{"compound": "Pd₉Sn₂Pb", "space_group": "P3̄m1, no. 164", "method": "SCAN+rVV10", "cell volume per atom [Å3/atom]": 16.0}
{"compound": "NbVCo2", "space_group": "P4/mmm", "method": "PET-OMat-S (machine-learned potential)", "cell volume per atom [Å3/atom]": 13.2}
{"compound": "Y₄N₂Br₅Cl", "space_group": "Cm, no. 8", "method": "r²SCAN", "cell volume per atom [Å3/atom]": 25.7}
{"compound": "MoAs₂", "space_group": "P2₁, no. 4", "method": "r²SCAN", "cell volume per atom [Å3/atom]": 17.1, "expt.": "MoAs2 (C2): volume 16.77 Å³/atom (diffraction)"}